{"compound": "InTeI", "system": "sheet", "method": "r2SCAN+D3(BJ)", "ionization potential [eV]": 6.46}
{"compound": "Nb1 S2 Se2 W1", "system": "2D slab, uniaxial Δa/a0 = +0.5%, with a the shortest lattice vector", "method": "GGA-PBEsol", "in-plane transverse strain [%]": -0.113}
{"compound": "8H-silicon carbide", "space_group": "P6_3mc, #186", "system": "relaxed from P63mc", "method": "GGA-PBEsol", "incompressibility [GPa]": 222, "observed": "SiC (cubic, F-43m): bulk modulus 210 GPa (polycrystal, 293 K)"}
{"compound": "Hf1 Mo1 S4", "space_group": "P-6m2, #187", "system": "biaxially strained by -1.5% in the (0001) plane, cell otherwise fixed", "method": "PBE+D3(BJ)", "E_strained − E_unstrained [meV atom⁻¹]": 6.996, "mean in-plane stress σ∥ (positive = tensile) [GPa]": -3.806}
{"compound": "Ga2 N1 P1", "space_group": "P-6m2, #187", "method": "r²SCAN", "remark": "doubtful", "DOS within ~0.2 eV of EF [states/eV per atom]": 0.043}
{"compound": "cubic vanadium monoxide", "method": "r²SCAN", "remark": "not the ground state; doubtful", "formation enthalpy [eV atom⁻¹]": -2.02, "observed": "formation enthalpy -431 kJ/mol, or -2.23 eV/atom (298 K)"}
{"compound": "NbHf3O8", "space_group": "P2/m", "system": "+3% uniaxial strain along [010]", "method": "GGA-PBE", "remark": "doubtful", "DOS within ~0.4 eV of EF [states/eV per atom]": 0.304}
{"compound": "Ga1 In1 N2", "space_group": "R-3m, #166", "method": "PBE+rVV10L", "computed bandgap [eV]": 0.41, "observed": "In0.5Ga0.5N (alloy, wurtzite, P63mc): band gap 1.75 eV (film, 295 K, optical absorption)"}
{"compound": "Ni4 Tb1 Y1", "space_group": "F-43m, #216", "system": "under biaxial strain of +1% in the (001) plane", "method": "GGA-PBEsol", "ρ_calc [g/cm^3]": 9.070, "average nearest-neighbour interatomic distance [Å]": 2.625, "shortest center-to-vertex distance in the Tb coordination polyhedron [Å]": 2.900, "first-shell Tb bond distance (max.) [Å]": 3.062, "lattice strain Δd/d0 of the (001) planes [%]": -1.133}
{"compound": "Mg2SSe", "space_group": "P4/mmm", "system": "-0.75% uniaxial strain along [110]", "method": "r²SCAN", "hole eff. mass (directional harmonic avg.) [mₑ]": 0.458, "E_strained − E_unstrained [meV atom⁻¹]": 0.426, "uniaxial stress (tension positive) [GPa]": -0.932}
{"compound": "Nb1 O5 Ta1", "space_group": "I4mm, #107", "method": "GGA-PBEsol", "average electron effective mass [mₑ]": 0.39}
{"compound": "3R graphite (carbon)", "system": "initially R-3m, polymorph 1", "method": "GFN1-xTB (tight binding)", "modulus of rigidity (Hill average) [GPa]": 110.1, "VRH-averaged elastic modulus E [GPa]": 274.4, "energy difference ΔE relative to the diamond-type (A4) structure [meV atom⁻¹]": 212.2, "Poisson's ratio from the Hill-averaged bulk and shear moduli": 0.246, "observed": "C (Fd-3m): Poisson's ratio 0.069 (isotropic average of measured elastic constants); C (cubic, Fd-3m): shear modulus 532.23 GPa (298 K); C (phase not stated): Young's modulus 1030 GPa (single crystal, carbon whisker, 2-10 micron, along whisker axis)"}